Crystal; Symmetry; measured; Method; Atomic volume [Å³/atom]
CuInO2; P4mm; CuInO2 (R-3m): volume 13.60 Å³/atom (diffraction); LDA; 11.5